DFT results

Task: estimate the DFT (r2SCAN) result for LaLi$_{3}$Al$_{2}$ in P6/mmm (+0.5% uniaxial strain along [11-20]) (remark: doubtful).
Answer: unit cell dimension a 5.430 Å, nearest-neighbor distance averaged over all atoms 2.819 Å and ⟨ε$_{⊥}$⟩ -1.281 %

Q: What does DFT (PBEsol) give for PuIr$_{3}$B$_{2}$ in P6/mmm (+1.6% biaxial strain in the (0001) plane)?
A: The unit cell dimension a is 5.708 Å, the c-axis lattice parameter is 2.859 Å, the density is 17.34 g/cm³, the nearest-neighbor distance averaged over all atoms is 2.294 Å, the minimum first-shell distance around B is 2.181 Å and the maximum distance from B to its first-shell neighbors is 2.181 Å.

Q: What does DFT (r2SCAN) give for Ta3Ag in Cmmm (at 8 GPa)?
A: The unit cell dimension a is 3.371 Å, the b-axis length is 4.386 Å, the c-axis lattice parameter is 9.217 Å, the density is 15.86 g/cm³, the nearest-neighbor distance averaged over all atoms is 2.766 Å and the avg. NN distance at the Ag site (14 neighbors) is 3.003 Å.

In the lab, Co2Ge (Pnma) shows a = 5.02, b = 3.82, c = 7.26 Å (orthorhombic Co2Si-type, XRD, on the paper's own axes). In the lab, Co2Ge (hexagonal, P63/mmc) shows a density of 8.91 g/cm³ (theoretical).
Task: estimate the DFT (PBEsol) result for Co$_{2}$Ge (dicobalt germanide) in Pnma.
Answer: unit cell dimension a 4.952 Å, b-axis length 3.770 Å, c-axis lattice parameter 7.129 Å, density 9.506 g/cm³, nearest-neighbor distance averaged over all atoms 2.341 Å and minimum first-shell distance around Ge 2.323 Å

Task: estimate the DFT (r2SCAN) result for Y$_{2}$ScZn$_{6}$Al$_{6}$ in Fmmm (+1.2% uniaxial strain along [001]).
Answer: unit cell dimension a 5.684 Å, b-axis length 10.94 Å, c-axis lattice parameter 17.27 Å, density 4.805 g/cm³, nearest-neighbor distance averaged over all atoms 2.577 Å and minimum first-shell distance around Y 3.078 Å

Task: estimate the DFT (r2SCAN) result for Ta$_{3}$W$_{2}$Mo$_{3}$ in Imm2 (+0.5% biaxial strain in the (010) plane).
Answer: unit cell dimension a 3.218 Å, b-axis length 4.544 Å, c-axis lattice parameter 18.18 Å, density 14.97 g/cm³, nearest-neighbor distance averaged over all atoms 2.743 Å and minimum first-shell distance around W 2.702 Å

In experiments on unstrained VPt3 (I4/mmm), a = 3.846, c = 7.796 Å.
Q: What does DFT (PBEsol) give for D022 VPt$_{3}$ (-2.4% biaxial strain in the (001) plane)?
A: The unit cell dimension a is 3.747 Å, the c-axis lattice parameter is 8.021 Å, the density is 18.76 g/cm³, the nearest-neighbor distance averaged over all atoms is 2.650 Å, the minimum first-shell distance around Pt is 2.650 Å and the maximum distance from Pt to its first-shell neighbors is 2.744 Å.

Task: estimate the r2SCAN+D3(BJ) result for PdGeSe$_{4}$ in P2/m.
Answer: unit cell dimension a 6.254 Å, b-axis length 3.627 Å, c-axis lattice parameter 6.260 Å, density 6.120 g/cm³, nearest-neighbor distance averaged over all atoms 2.507 Å and cell angle beta (conventional cell) 108.9 deg